BiNiTaO6 (P42nm) by r2SCAN+U (remark: without LO-TO splitting) => highest optical phonon frequency at Γ 795 cm^-1
Bi2YO4Cl (P4/mmm, tetragonal) by DFT-r2SCAN (remark: without LO-TO splitting) => highest optical phonon frequency at Γ 549 cm^-1
Au3P11 (Cm, monoclinic) by DFT-r2SCAN (remark: without LO-TO splitting) => highest optical phonon frequency at Γ 478 cm^-1
GaZr2P3O12 (R-3c, rhombohedral) by DFT-r2SCAN (remark: has imaginary modes; without LO-TO splitting) => highest optical phonon frequency at Γ 1213 cm^-1
Y3ReO7 (C2221) by DFT-r2SCAN (remark: without LO-TO splitting) => highest optical phonon frequency at Γ 809 cm^-1
Ca2P2S6 (P21/c, monoclinic) by DFT-r2SCAN (remark: without LO-TO splitting) => highest optical phonon frequency at Γ 609 cm^-1
In2Ti2N (R-3m, rhombohedral) by DFT-r2SCAN (remark: without LO-TO splitting) => highest optical phonon frequency at Γ 560 cm^-1
Pd2NdSi2 (I4/mmm, tetragonal) by DFT-r2SCAN (remark: without LO-TO splitting) => highest optical phonon frequency at Γ 394 cm^-1
Al2Sn2S5 (Pna21) by DFT-r2SCAN (remark: without LO-TO splitting) => highest optical phonon frequency at Γ 479 cm^-1
FeThAsN (P4/nmm, tetragonal) by DFT-r2SCAN (remark: without LO-TO splitting) => highest optical phonon frequency at Γ 562 cm^-1
VAgTeO6 (P-31c, trigonal) by DFT-r2SCAN (remark: has imaginary modes; without LO-TO splitting) => highest optical phonon frequency at Γ 687 cm^-1
double perovskite RhZnLa2O6 by PBEsol+U (remark: without LO-TO splitting) => highest optical phonon frequency at Γ 635 cm^-1
RuSrO4 (I41/amd, tetragonal) by DFT-r2SCAN (remark: without LO-TO splitting) => highest optical phonon frequency at Γ 876 cm^-1
Cd5Se4S (P3m1, trigonal) by r2SCAN+rVV10 (remark: without LO-TO splitting) => highest optical phonon frequency at Γ 290 cm^-1
GdNO5H2 (P21, monoclinic) by r2SCAN+rVV10 (remark: without LO-TO splitting) => highest optical phonon frequency at Γ 3720 cm^-1
PaCl4F (I4/m) by r2SCAN+rVV10 (remark: without LO-TO splitting) => highest optical phonon frequency at Γ 356 cm^-1
Pt3PdAg2S8 (P2/m, monoclinic) by DFT-r2SCAN (remark: without LO-TO splitting) => highest optical phonon frequency at Γ 379 cm^-1
HoNaSe2 (R-3m, rhombohedral) by r2SCAN+rVV10 (remark: without LO-TO splitting) => highest optical phonon frequency at Γ 193 cm^-1
La4V5Si4O22 (P-1) by r2SCAN+U (remark: without LO-TO splitting) => highest optical phonon frequency at Γ 1141 cm^-1
ZnTaO3F (P-1) by DFT-r2SCAN (remark: without LO-TO splitting) => highest optical phonon frequency at Γ 949 cm^-1
BaSe2F10 (C2/c, monoclinic) by r2SCAN+rVV10 (remark: without LO-TO splitting) => highest optical phonon frequency at Γ 650 cm^-1
triple perovskite Nb2CoBa3O9 by r2SCAN+U (remark: without LO-TO splitting) => highest optical phonon frequency at Γ 785 cm^-1; vs measured: highest zone-centre phonon 780 cm⁻¹ (polycrystal, Raman)
MnTiWO6 (P-31c) by r2SCAN+U (remark: has imaginary modes; without LO-TO splitting) => highest optical phonon frequency at Γ 787 cm^-1
Zn2NBr (Pna21, orthorhombic) by DFT-r2SCAN (remark: without LO-TO splitting) => highest optical phonon frequency at Γ 719 cm^-1